Crystal & Symmetry & Method & Result & expt. \\
\hline
Al$_4$PdCo$_2$ & Imm2 & r²SCAN & volumetric mass density 5.984 g/cm^3; nearest-neighbor distance averaged over all atoms 2.461 angstrom; cell length a 2.824 angstrom; lattice parameter b 3.449 angstrom; unit-cell parameter c 18.93 angstrom; ⟨d⟩ from the Pd site to its 12 NNs 2.697 angstrom & - \\
Pb$_2$Sb$_2$S$_3$Po$_2$ & P$\bar{3}$m1 & r2SCAN+rVV10 & volumetric mass density 7.483 g/cm^3; nearest-neighbor distance averaged over all atoms 2.972 angstrom; cell length a 4.219 angstrom; unit-cell parameter c 16.87 angstrom; ⟨d⟩ from the Sb site to its 6 NNs 2.992 angstrom & - \\
NdOI & P4/nmm & rVV10 & volumetric mass density 6.247 g/cm^3; nearest-neighbor distance averaged over all atoms 2.720 angstrom; cell length a 4.103 angstrom; unit-cell parameter c 9.070 angstrom; ⟨d⟩ from the I site to its 17 NNs 3.868 angstrom & a = 4.051, c = 9.172 Å \\
TaNb2 & Fd-3m & GGA-PBEsol & volumetric mass density 11.23 g/cm^3; nearest-neighbor distance averaged over all atoms 2.830 angstrom; cell length a 7.570 angstrom; ⟨d⟩ from the Nb site to its 6 NNs 2.676 angstrom & - \\